First-principles data

Task: estimate the optB88-vdW result for rock-salt ZrN [Fm-3m].
Answer: density of states within about 0.2 eV of the Fermi level 0.338 states/eV per atom and mean Fermi velocity 10.15 10⁵ m/s

Q: What does GGA-PBE give for cubic LaAlO3 [Pm-3m] (+0.75% biaxial strain in the (001) plane)?
A: The calculated band gap is 3.2 eV.
As measured, unstrained LaAlO3 (amorphous) has a band gap of 5.6 eV.

Q: What does GGA-PBE give for SrPd2As2 [I4/mmm, tetragonal]?
A: The resistivity times mean free path, ρλ (along c) is 10.36 10⁻¹⁶ Ω m².

Q: What does GGA-PBE give for CoNiCu [Imm2, orthorhombic] (-1.5% isotropic strain within the (100) plane)?
A: The magnetic moment is 0.8 μB per atom.

Q: What does GGA-PBE give for HfTiGe2 [Pmma, orthorhombic]?
A: The lattice constant a is 7.615 Å, the lattice constant b is 3.834 Å, the lattice constant c is 4.831 Å, the density is 8.749 g/cm³, the mean distance to the nearest neighbour is 2.702 Å and the shortest distance from Hf to its first shell of neighbours is 2.702 Å.

Q: What does PBE+D3(BJ) give for Bi2TeI [R-3m, rhombohedral] (-2.4% isotropic strain within the (0001) plane)?
A: The volume is 36 Å³ per atom.

Q: What does PBEsol+D3(BJ) give for PbCaH4 [Pmn2_1, orthorhombic]?
A: The calculated band gap is 0.0 eV.

Task: estimate the B3LYP result for Sc2TaNbO8 [C2, monoclinic].
Answer: calculated band gap 5.2 eV

Q: What does GGA-PBE give for Zr3CrCo8 [R3m, rhombohedral]?
A: The lattice constant a is 4.838 Å and the lattice constant c is 23.70 Å.

Q: What does SCAN give for GaAlWO6 [P-421m]?
A: The hole mass (harmonic mean over directions) is 1.716 m_e.

Task: estimate the rev-vdW-DF2 result for V4Se3Te5 [P3m1, trigonal].
Answer: calculated band gap 0.0 eV

Task: estimate the MACE-MPA-0 (machine-learned potential) result for ZrOS [I-4m2, tetragonal].
Answer: formation energy -2.0 eV per atom

Q: What does optB88-vdW give for ReSSe [R3m]?
A: The density of states within about 0.2 eV of the Fermi level is 0.926 states/eV per atom, the mean Fermi velocity is 2.579 10⁵ m/s, the shear modulus (Hill average) is 20.13 GPa, the Young's modulus (Hill average) is 52.14 GPa, the elastic constant C11 is 88.66 GPa and the elastic constant C12 is 12.49 GPa.

Q: What does r²SCAN give for gahnite (ZnAl2O4)?
A: The calculated smallest direct gap is 4.508 eV.

Task: estimate the r²SCAN result for NbVN2 [P3m1, trigonal].
Answer: density of states within about 0.2 eV of the Fermi level 0.455 states/eV per atom and mean Fermi velocity 2.854 10⁵ m/s

Task: estimate the GGA-PBE result for Sr2RuSnO6 [C2/m, monoclinic].
Answer: lattice constant a 9.851 Å, lattice constant b 5.684 Å, lattice constant c 5.771 Å, density 6.181 g/cm³, mean distance to the nearest neighbour 2.120 Å and β of the conventional cell 125.3 °

Q: What does r2SCAN+rVV10 give for ZrMoS4 [P-6m2]?
A: The formation energy is -1.3 eV per atom.

Task: estimate the MACE-MPA-0 (machine-learned potential) result for ScTaO4 [I-4m2, tetragonal].
Answer: volume 14 Å³ per atom

Q: What does vdW-DF-cx give for Sn3ReS6Se2 [P3m1, trigonal] (remark: doubtful: it includes the strain energy of another functional's geometry)?
A: The formation energy is -0.2 eV per atom.

Task: estimate the HSE03 result for Tl4Ga4SSe7 [Pm, monoclinic].
Answer: calculated smallest direct gap 0.412 eV

Task: estimate the MACE-MPA-0 (machine-learned potential) result for GaAlNP [Cm, monoclinic] (-1.6% isotropic strain within the (001) plane).
Answer: volume 15 Å³ per atom

Task: estimate the GGA-PBEsol result for PtPdSi2 [P21/m] (-1.5% uniaxial strain along [100]).
Answer: density of states within about 0.2 eV of the Fermi level 0.235 states/eV per atom, energy relative to the unstrained cell 2.360 meV/atom and uniaxial stress, positive in tension -3.150 GPa

Task: estimate the GGA-PBEsol result for Ti2Si3C5 [P3m1, trigonal] (ε_[0001] = +0.5%, uniaxial).
Answer: mean transverse strain -0.118 %

Task: estimate the WC result for a sheet of ZrSnSe2Te2 (remark: doubtful).
Answer: density of states within about 0.2 eV of the Fermi level 0.252 states/eV per atom

Task: estimate the GGA-PBE result for AgCuBi2 [Immm].
Answer: volume 25 Å³ per atom

Q: What does r²SCAN give for NaTiV2O6 [Cm, monoclinic]?
A: The largest spin moment on one atom is 1.514 μB.

Task: estimate the DFT-LDA result for Ba2PTaO6 [P4/mmm, tetragonal] (remark: without LO-TO splitting).
Answer: highest zone-center phonon 647 cm⁻¹

Task: estimate the PBEsol+D3(BJ) result for Bi2S3 [R-3m].
Answer: volume 24 Å³ per atom
Experiment gives Bi2S3 (Pnma) a volume of 25.35 Å³/atom (diffraction).

Task: estimate the PBE+D3(BJ) result for SnSeTe [P3m1, trigonal] (using the PtSeTe cell parameters).
Answer: elastic constant C44 45.78 GPa

Task: estimate the r²SCAN result for Y2O2Te [I4/mmm].
Answer: electron effective mass 1.68 electron masses

Q: What does GGA-PBE give for RuCo2NiSi8 [P2/m, monoclinic] ((100) biaxial strain, ε∥ = -3.6%, ε⊥ = 0)?
A: The mean distance to the nearest neighbour is 2.272 Å, the shortest distance from Co to its first shell of neighbours is 2.236 Å and the longest distance from Co to its first shell of neighbours is 2.287 Å.

Q: What does PW91 give for damiaoite (PtIn2)?
A: The volume is 23 Å³ per atom.
Experimentally, PtIn2 (Fm-3m) has a volume of 21.48 Å³/atom (diffraction).